Simulation summary

Within PBEsol, Ag4Rb3KSe4 (I4mm, #107) (remark: without LO-TO splitting) is found to have a maximum zone-center phonon frequency (no LO-TO splitting) of 145 cm⁻¹.
Within r²SCAN+rVV10, Mo3TiSe2Te6 (P3m1, #156) ([1-100] axis strained uniaxially by +2%) (remark: without LO-TO splitting) is found to have a maximum zone-center phonon frequency (no LO-TO splitting) of 321 cm⁻¹.
Within r²SCAN, V2CSn MAX phase (P63/mmc, #194) (remark: without LO-TO splitting) is found to have a maximum zone-center phonon frequency (no LO-TO splitting) of 674 cm⁻¹.
Sc2O (P63mc) was studied in r²SCAN (remark: without LO-TO splitting), where its maximum zone-center phonon frequency (no LO-TO splitting) equals 416 cm⁻¹.
Within PBEsol, MgCaPH (R-3m, #166) (biaxially strained by +1% in the (11-20) plane) (remark: without LO-TO splitting) is found to have a maximum zone-center phonon frequency (no LO-TO splitting) of 1117 cm⁻¹.
Within PBEsol, delafossite CoPdO2 (R-3m, #166) ([0001] axis strained uniaxially by +1%) (remark: without LO-TO splitting) is found to have a maximum zone-center phonon frequency (no LO-TO splitting) of 669 cm⁻¹. When unstrained CoPdO2 (delafossite, R-3m) is measured, the highest zone-centre phonon is 730 cm⁻¹ (single crystal).
orthorhombic tricopper germanide ((010) plane strained biaxially by +3%, remaining dimensions unchanged) was studied in PBEsol (remark: without LO-TO splitting), where its maximum zone-center phonon frequency (no LO-TO splitting) equals 205 cm⁻¹.
Within PBEsol, Mo2SrSi2C (P4/mmm, #123) (+3.6% [100]/[001] shear strain) (remark: without LO-TO splitting) is found to have a maximum zone-center phonon frequency (no LO-TO splitting) of 574 cm⁻¹.
Sn2ZrS5Se (P3m1, #156) ((0001) plane strained biaxially by +1.6%, remaining dimensions unchanged) was studied in PET-OMat-S+D3(BJ) (machine-learned potential) (remark: without LO-TO splitting), where its maximum zone-center phonon frequency (no LO-TO splitting) equals 337 cm⁻¹.
Within PBEsol, AlScPAs (R3m, #160) (biaxially strained by -0.5% in the (11-20) plane) (remark: without LO-TO splitting) is found to have a maximum zone-center phonon frequency (no LO-TO splitting) of 417 cm⁻¹.
MoK2F5 (P4/mmm, #123) was studied in PET-OMat-S (machine-learned potential) (remark: not the ground state; without LO-TO splitting), where its maximum zone-center phonon frequency (no LO-TO splitting) equals 587 cm⁻¹.
Al2Ga2P3Sb (R3m, #160) (+2.25% [0001]/[1-100] shear strain) was studied in PBEsol (remark: without LO-TO splitting), where its maximum zone-center phonon frequency (no LO-TO splitting) equals 434 cm⁻¹.
SnPt5 (P-62m, #189) was studied in PET-OMat-S (machine-learned potential) (remark: without LO-TO splitting), where its maximum zone-center phonon frequency (no LO-TO splitting) equals 172 cm⁻¹.
Within PBEsol, Nb4Ta2CN2 (C2, #5) (remark: without LO-TO splitting) is found to have a maximum zone-center phonon frequency (no LO-TO splitting) of 682 cm⁻¹.
InGa2BAs4 (R3m) was studied in r²SCAN (remark: without LO-TO splitting), where its maximum zone-center phonon frequency (no LO-TO splitting) equals 630 cm⁻¹.
Within LDA, tellurium(VI) fluoride (Im-3m, #229) (pressurized to 8 GPa) (remark: without LO-TO splitting) is found to have a maximum zone-center phonon frequency (no LO-TO splitting) of 762 cm⁻¹.
SnAg4In (C2/m, #12) (constrained to the AuAg4Sn lattice) was studied in PBEsol (remark: without LO-TO splitting), where its maximum zone-center phonon frequency (no LO-TO splitting) equals 196 cm⁻¹.
Sn5PbSe6 (C2/m, #12) (+2.4% [001]/[010] shear strain) was studied in r²SCAN (remark: without LO-TO splitting), where its maximum zone-center phonon frequency (no LO-TO splitting) equals 145 cm⁻¹.
Within r²SCAN, tellurium(IV) oxide (Fdd2, #43) (remark: without LO-TO splitting) is found to have a maximum zone-center phonon frequency (no LO-TO splitting) of 757 cm⁻¹. When TeO2 (P43212) is measured, the highest zone-centre phonon is 786 cm⁻¹ (single crystal, 85 K, Raman scattering).
Pt5Pd (Cmmm) was studied in PBEsol (remark: without LO-TO splitting), where its maximum zone-center phonon frequency (no LO-TO splitting) equals 206 cm⁻¹.
aluminium diboride (P6/mmm, #191) was studied in SOGGA (remark: without LO-TO splitting), where its maximum zone-center phonon frequency (no LO-TO splitting) equals 1001 cm⁻¹. Experiment gives it a highest zone-centre phonon of 980 cm⁻¹ (hexagonal AlB2-type, Raman scattering).
Within r²SCAN, V2ZnO4 (Fd-3m, #227) (remark: not the ground state; doubtful: the run may have ended in a false, metastable or unconverged electronic or spin state; without LO-TO splitting) is found to have a maximum zone-center phonon frequency (no LO-TO splitting) of 686 cm⁻¹.
Ir3Mg (Imm2, #44) was studied in HSE06 (remark: without LO-TO splitting), where its maximum zone-center phonon frequency (no LO-TO splitting) equals 345 cm⁻¹.
Zn2PtZr (Cmcm, #63) was studied in PBEsol (remark: without LO-TO splitting), where its maximum zone-center phonon frequency (no LO-TO splitting) equals 234 cm⁻¹.
MgHg4S4Se (R3m) was studied in r²SCAN (remark: without LO-TO splitting), where its maximum zone-center phonon frequency (no LO-TO splitting) equals 355 cm⁻¹.
LuK3BrCl5 (P1, #1) was studied in HISS (remark: without LO-TO splitting), where its maximum zone-center phonon frequency (no LO-TO splitting) equals 267 cm⁻¹.
Within PBEsol, NiMnTaTi (F-43m, #216) (biaxially strained by -1% in the (001) plane) (remark: without LO-TO splitting) is found to have a maximum zone-center phonon frequency (no LO-TO splitting) of 265 cm⁻¹.
Within PET-OMat-S (machine-learned potential), In3AlSbAs3 (Pmm2) (at 2 GPa) (remark: without LO-TO splitting) is found to have a maximum zone-center phonon frequency (no LO-TO splitting) of 331 cm⁻¹.
In2SrP2 (R-3m, #166) was studied in PBEsol (remark: without LO-TO splitting), where its maximum zone-center phonon frequency (no LO-TO splitting) equals 272 cm⁻¹.
SrNiCl6 (R-3m) was studied in LDA (remark: without LO-TO splitting), where its maximum zone-center phonon frequency (no LO-TO splitting) equals 347 cm⁻¹.
Mn2N (P63/mmc) (+2.4% biaxial strain in the (0001) plane) was studied in r²SCAN (remark: without LO-TO splitting), where its maximum zone-center phonon frequency (no LO-TO splitting) equals 553 cm⁻¹.
Within PBEsol, Pd3W (I4/mmm, #139) (pressurized to 5 GPa) (remark: without LO-TO splitting) is found to have a maximum zone-center phonon frequency (no LO-TO splitting) of 239 cm⁻¹.